| compound | symmetry | observed | functional | remark | result |
|---|---|---|---|---|---|
| orthorhombic Zr4TiMoN6 | Amm2, no. 38 | - | PET-OMat-S (machine-learned potential) | - | ΔE_f -1.47 eV atom⁻¹ |
| tetragonal CoPd4Ni2Au | P4mm, no. 99 | - | EAM (force field) | - | Hill shear modulus 48.23 GPa; Hill Young's modulus E_H 132.2 GPa; elastic stiffness c11 245.9 GPa; elastic stiffness c12 113.6 GPa; elastic stiffness c13 155.3 GPa; elastic stiffness c33 194.5 GPa |
| orthorhombic Ta3W2Mo | Cmmm, no. 65 | - | BEEF-vdW | doubtful: it includes the strain energy of another functional's geometry | ΔE_f -0.11 eV atom⁻¹ |
| orthorhombic Sb2S3 | - | volume = 24.37 Å³/atom (diffraction) | rev-vdW-DF2 | - | volume per atom 24.2 Å³ per atom |